According to rev-vdW-DF2, TaWSe4 in No. 187 has an E_f of -0.7 eV atom⁻¹.

According to DFT (PBEsol), Pb2BeS2Se in No. 156 has an E_f of -0.4 eV atom⁻¹.

At the DFT (PBEsol) level, GeBi2S2Te2 in No. 119 (remark: doubtful: it includes the strain energy of another functional's geometry) shows an E_f of -0.1 eV atom⁻¹.

At the PET-OMat-S+D3(BJ) (machine-learned potential) level, In5PAs4 in No. 8 shows an E_f of -0.2 eV atom⁻¹.

According to DFT (PBEsol), MgZnW2O8 in No. 3 (remark: doubtful: it includes the strain energy of another functional's geometry) has an E_f of -2.2 eV atom⁻¹.

According to r2SCAN meta-GGA, PbGe2 in No. 156 has an E_f of 0.2 eV atom⁻¹.

According to r2SCAN meta-GGA, Lu3ZrS4 in No. 221 has an E_f of -2.0 eV atom⁻¹.

According to r2SCAN+D3(BJ), InB5N4P2 in Amm2 (remark: doubtful: it includes the strain energy of another functional's geometry) has an E_f of -0.1 eV atom⁻¹.

At the revTPSS level, In3AlO6 in No. 146 (remark: doubtful: it includes the strain energy of another functional's geometry) shows an E_f of -1.9 eV atom⁻¹.

At the r2SCAN+SOC level, ThGa12 in No. 225 shows an E_f of 0.0 eV atom⁻¹.

According to DFT-LDA, Li3Os3PdO8 in No. 166 (remark: doubtful: it includes the strain energy of another functional's geometry) has an E_f of -1.2 eV atom⁻¹.

According to PET-MAD-S 1.6+D3(BJ) (machine-learned potential), Zn2PBr in No. 160 has an E_f of -0.6 eV atom⁻¹.

According to PET-OMat-S (machine-learned potential), Th2Zn in No. 140 has an E_f of -0.1 eV atom⁻¹.

According to r2SCAN meta-GGA, Rb2Cu2SeTe in P4mm has an E_f of -0.6 eV atom⁻¹.

At the DFT (PBE) level, K2TaNbO6 in No. 25 (remark: doubtful: it includes the strain energy of another functional's geometry) shows an E_f of -2.6 eV atom⁻¹.

According to PET-OMat-S (machine-learned potential), pyrite-type CdSe2 has an E_f of -0.3 eV atom⁻¹.

At the AM05 level, TiGeO4 in Pmn21 (remark: doubtful: it includes the strain energy of another functional's geometry) shows an E_f of -2.3 eV atom⁻¹.

At the MACE-MPA-0 (machine-learned potential) level, Sr2LaRuO6 in R-3 shows an E_f of -2.5 eV atom⁻¹.

According to rev-vdW-DF2, 1T-WS2 in P-3m1 has an E_f of -0.7 eV atom⁻¹. When WS2 (P63/mmc) is measured, the formation enthalpy is -259.4 kJ/mol (thermochemical tables).

At the SevenNet-0 (machine-learned potential) level, TaNbAs2P2 in No. 8 shows an E_f of -0.6 eV atom⁻¹.

According to DFT (PBEsol), B2TaNbO8 in No. 119 (remark: doubtful: it includes the strain energy of another functional's geometry) has an E_f of -2.8 eV atom⁻¹.

According to MACE-MPA-0 (machine-learned potential), MoMnB2 in No. 109 has an E_f of -0.5 eV atom⁻¹.

At the SCAN level, Hf2CN in No. 166 (remark: doubtful: it includes the strain energy of another functional's geometry) shows an E_f of -1.6 eV atom⁻¹.

According to PET-OMat-S (machine-learned potential), CoNiGeSi in No. 4 has an E_f of -0.3 eV atom⁻¹.